{"compound": "W3CoB3 (130) surface", "space_group": "No. 63", "system": "spin polarisation off", "method": "DFT-r2SCAN", "γ_surf [J/m^2]": 3.15}
{"compound": "Mn3Co4Si (100) surface", "space_group": "No. 139", "system": "slab: large", "method": "RPBE", "nitrogen adsorption energy calculated with the RPBE functional [eV]": -1.26, "oxygen adsorption energy calculated with the RPBE functional [eV]": -0.94, "ΔE_N* − ΔE_O* (RPBE) [eV]": -0.318}
{"compound": "spinel CdSc2Se4", "method": "r2SCAN+rVV10", "ΔEf [eV/atom]": -1.62}
{"compound": "Sr2CaAlO4F", "space_group": "Ima2", "method": "r2SCAN+U ΔSCF, scaled to measurement", "estimated energy of the first Ce³⁺ 4f–5d absorption band [eV]": 3.29}
{"compound": "Hf2NiAl3 (01-15) surface", "space_group": "No. 166", "system": "spin polarisation off", "method": "DFT-r2SCAN", "electron work function [eV]": 4.00}
{"compound": "Te7O6F30", "space_group": "R-3", "method": "r2SCAN+rVV10", "calculated bandgap [eV]": 3.55}
{"compound": "MnPt4Zn3", "space_group": "No. 123", "method": "DFT-r2SCAN", "elastic shear modulus [GPa]": 73, "Young modulus [GPa]": 195}
{"compound": "rock-salt TiC (100) surface", "space_group": "No. 225", "method": "DFT-r2SCAN", "remark": "on (100), next to C and Ti", "DFT-r2SCAN reaction barrier for H2 dissociation from the adsorbed molecular precursor [eV]": 0.78, "energy barrier for dissociating gaseous H2 on the surface (r²SCAN) [eV]": 0.68, "adsorption energy ΔE_ads of H2 dissociated into neighboring fragments, calculated with r2SCAN [eV]": 0.65, "ETS for H2 dissociation in r2SCAN [eV]": 0.68}
{"compound": "ThWSi2", "space_group": "Pnma", "system": "(103) surface", "method": "r2SCAN+rVV10", "electron work function [eV]": 3.94}
{"compound": "G-phase Hf6Co16Ge7", "method": "r2SCAN+rVV10", "maximum local magnetic moment [μB]": 1.24, "magnetization [T]": 0.00, "absolute value of the spin polarization at EF [%]": 0.00, "ferromagnetic stabilization energy relative to the lowest competing magnetic order [meV per magnetic atom]": -35}
{"compound": "TeO3", "space_group": "No. 167", "method": "r2SCAN+rVV10", "ρ_calc [g cm⁻³]": 6.42, "energy above the convex hull of competing phases [meV atom⁻¹]": -74, "E_coh [eV/atom]": 3.78, "expt.": "density = 5.08 g/cm³ (288 to 298 K)"}
{"compound": "Hf5Rh2In4", "space_group": "No. 55", "method": "DFT-r2SCAN", "average volume per atom [Å^3/atom]": 20.0, "expt.": "volume = 19.88 Å³/atom (diffraction)"}
{"compound": "K2HgSnTe4 (100) surface", "space_group": "No. 121", "method": "r2SCAN+rVV10", "γ_surf [J/m^2]": 0.31}
{"compound": "Cs2NiO2", "space_group": "No. 139", "method": "DFT-r2SCAN", "maximum local magnetic moment [μB]": 1.27, "magnetization [T]": 0.00, "ferromagnetic stabilization energy relative to the lowest competing magnetic order [meV per magnetic atom]": -5}
{"compound": "Hf2TiN", "space_group": "P63/mmc", "system": "(0001) surface", "method": "r2SCAN+rVV10", "γ_surf [J/m^2]": 2.23}
{"compound": "ZrNb5C5 (101) surface", "space_group": "No. 12", "method": "DFT-PBEsol", "electron work function [eV]": 3.80}
{"compound": "K2ZnGeSe4", "space_group": "No. 121", "method": "DFT-r2SCAN", "total magnetic moment per atom [Bohr magnetons per atom]": 0.00}
{"compound": "HfZr2Mn8Al (010) surface", "space_group": "No. 8", "method": "DFT-r2SCAN", "γ_surf [J/m^2]": 1.81}
{"compound": "Y6CoBi2", "space_group": "No. 44", "method": "r2SCAN+rVV10", "ΔEf [eV/atom]": -0.56}
{"compound": "FeSn2(CN)6", "space_group": "No. 147", "method": "r2SCAN+rVV10, without spin-orbit coupling, averaged at 300 K, over all directions", "⟨mh*⟩ [m₀]": 2.80}
{"compound": "Sc2ZnGa5", "space_group": "Pbam", "method": "DFT-r2SCAN", "particle elongation (Gibbs–Wulff construction)": 1.02, "flatness of the minimum-surface-energy crystal shape": 1.02, "weighted surface energy γ̄ (Wulff shape) [J/m^2]": 1.22, "formation energy of a 5-nanometer particle [eV/atom]": -0.358, "ECS sphericity": 0.95}
{"compound": "MnFe2Sn3", "space_group": "No. 65", "method": "DFT-r2SCAN", "ρ_calc [g cm⁻³]": 7.70, "energy above the convex hull of competing phases [meV atom⁻¹]": 43, "E_coh [eV/atom]": 3.68, "density of states at the Fermi energy [per eV per atom]": 0.61}
{"compound": "PrAuGa2 (0001) surface", "space_group": "No. 166", "method": "DFT-r2SCAN", "remark": "on (0001), nearest to Au and Pr", "adsorption energy ΔE_ads of CH4 dissociated into neighboring fragments, calculated with r2SCAN [eV]": 0.30}
{"compound": "Au2(SeO3)2(SeO4)", "space_group": "Cmc21", "system": "Os on Se's site", "method": "r2SCAN+rVV10, against HSE06's band edges", "donor ionization energy [eV]": 0.55, "deepest defect transition level, from the nearer of the VBM and CBM [eV]": 0.57, "photon energy ħω_max at the maximum of the defect emission band [eV]": 1.68, "classical barrier for nonradiative carrier capture [eV]": 1.69}
{"compound": "Bi3GeS6", "space_group": "R-3", "method": "HSEsol", "calculated direct band gap [eV]": 0.83, "ρ_calc [g cm⁻³]": 5.88}
{"compound": "LiSrAgSiS4", "space_group": "No. 82", "method": "DFT-r2SCAN", "ρ_calc [g cm⁻³]": 3.52, "energy above the convex hull of competing phases [meV atom⁻¹]": 0, "E_coh [eV/atom]": 4.14}
{"compound": "Ag2CdSnTe4", "space_group": "No. 121", "method": "the study of doping limits (r2SCAN+rVV10, against HSE06's band edges)", "depth of the n-type pinning level below the bottom of the conduction band [eV]": 0.13, "p-type Fermi-level pinning energy above the valence-band maximum [eV]": 0.07}
{"compound": "Ba2SrSeO6 (210) surface", "space_group": "No. 225", "method": "DFT-r2SCAN", "γ_surf [J/m^2]": 1.01}
{"compound": "Mg4Pd5Sb4", "space_group": "No. 215", "method": "r2SCAN+rVV10", "ΔEf [eV/atom]": -0.63}
{"compound": "Ti5Sn2C3", "space_group": "R-3m", "method": "r2SCAN+rVV10", "average volume per atom [Å^3/atom]": 13.8}
{"compound": "La2Hf2O7", "space_group": "No. 4", "method": "DFT-HSE06", "average volume per atom [Å^3/atom]": 14.3}
{"compound": "Pd5PbSb", "space_group": "No. 123", "method": "DFT-r2SCAN", "total magnetic moment per atom [Bohr magnetons per atom]": 0.00}